Calculated properties

r2SCAN gives TlNiCl3 in P63/mmc a computed energy gap of 2.4 eV. PBE gives hexagonal BaNiO3 (barium nickel oxide) in P6_3mc a computed energy gap of 1.1 eV. HSE06 gives monoclinic BLi$_3$O$_5$Si in P2$_1$, #4 a computed energy gap of 8.1 eV. HSE06 predicts that orthorhombic BIN in Cmc2$_1$, #36 has a computed energy gap of 1.4 eV. r2SCAN+rVV10 predicts that orthorhombic O$_2$Ti in Pmmn, #59 has a computed energy gap of 3.5 eV. As measured, O2Ti (phase not stated) has a band gap of 3.2 eV. r2SCAN gives hexagonal CsO$_3$Pa in P6$_3$/mmc, #194 a computed energy gap of 3.4 eV. HSE06 predicts that GeBr2Cl in C2/m has a computed energy gap of 4.0 eV. HSE06 predicts that MgSc2S4 in Fd-3m has a computed energy gap of 2.6 eV. When it is measured, the band gap is 3.0 eV (powder, 300 K, optical). HSE06+D3 gives alpha-Fe2O3 in R-3c a computed energy gap of 3.4 eV. Measurements on it find a band gap of 2.3 eV (hematite, 298 K, n-type). GW (G₀W₀@r2SCAN) predicts that Rb3AgC4 in R-3m (start: r²SCAN) has a computed energy gap of 4.9 eV. r2SCAN gives Be2CrN3 in P63/mmc a computed energy gap of 0.0 eV. PBE0 predicts that wurtzite LiF in P63mc has a computed energy gap of 10.7 eV. As measured, LiF (Fm-3m) has a band gap of 13.6 eV (direct). HSE06+D3 gives monoclinic LaSe$_2$ in P2$_1$/c, #14 a computed energy gap of 0.5 eV. Experimentally, LaSe2 (P21/c) has a band gap of 1.06 eV (film, optical transmission). r2SCAN gives tetragonal BeLi$_2$P$_2$ in P-42$_1$m, #113 a computed energy gap of 1.3 eV. r2SCAN+rVV10 gives orthorhombic CdClS$_2$Sb in Pnma, #62 a computed energy gap of 2.0 eV. HSE06 gives trigonal FLiMo$_2$S$_4$ in P3m1, #156 a computed energy gap of 1.7 eV. HSE06 gives orthorhombic Br$_6$Ca$_2$InK in Amm2, #38 a computed energy gap of 4.3 eV. r2SCAN+rVV10 predicts that trigonal MnS in P-3m1, #164 has a computed energy gap of 1.9 eV. HSE06 predicts that orthorhombic KNa$_3$P$_6$ in Fmm2, #42 has a computed energy gap of 0.8 eV. r2SCAN gives orthorhombic GdPtRhSi in Cmcm, #63 a computed energy gap of 0.0 eV. DD-r2SCANH with spin-orbit coupling predicts that orthorhombic AuCs$_2$CuO$_2$ in Imm2, #44 has a computed energy gap of 3.2 eV. HSE06 gives tetragonal As$_2$Fe$_2$Rb in I4/mmm, #139 a computed energy gap of 0.0 eV. Experiment gives it a band gap of 0 eV (a metal, no gap). HSE06 gives orthorhombic AsIn$_4$P$_3$ in Amm2, #38 a computed energy gap of 1.1 eV. HSE06 predicts that orthorhombic AlAs$_3$Ca$_3$ in Pnma, #62 has a computed energy gap of 1.3 eV. HSE06 predicts that rhombohedral KO$_3$Pd$_2$ in R-3m, #166 has a computed energy gap of 1.8 eV. PBE gives monoclinic Li$_4$MoNiO$_6$ in C2, #5 a computed energy gap of 1.3 eV. HSE06 predicts that cubic Hg$_3$MgSe$_4$ in P-43m, #215 has a computed energy gap of 0.8 eV. HSE06+D3 gives orthorhombic AuCKO$_3$ in Pmma, #51 a computed energy gap of 1.8 eV. HSE06 gives SrTa2O6 in P-31m a computed energy gap of 6.0 eV. Experiment gives SrTa2O6 (Pnma) a band gap of 4.4 eV (powder, diffuse-reflection absorption spectroscopy). PBE predicts that rhombohedral FLi$_7$N$_2$ in R-3m, #166 has a computed energy gap of 0.8 eV. r2SCAN gives K2PdSb2 in Cmcm a computed energy gap of 0.9 eV. HSE06 gives K2PdP2 in Cmcm a computed energy gap of 1.8 eV.